DFT results

Task: estimate the r2SCAN+rVV10 result for a nanosheet of monoclinic MoWS2Te2 (Cm, No. 8) (layer count 1).
Answer: IP 5.26 eV

Task: estimate the PBE0@PBE result for a (1 0 0) slab of monoclinic MgSr2B2O6 (C2/m, No. 12) (11.8 Å thick layer).
Answer: IP 6.20 eV

Task: estimate the PBE result for the (10-10) surface of wurtzite ZnS (P63mc) (10.0 Å film).
Answer: IP 6.00 eV
Measurements on ZnS (phase not stated) find an ionisation energy of 7.5 eV (photothreshold).

Q: What does rev-vdW-DF2 give for a sheet of alpha-GeSe (Pnma) (4 layers)?
A: The IP is 4.73 eV.
When GeSe (orthorhombic (GeS-type, Pnma)) is measured, the ionisation energy is 5.47 eV (photoemission).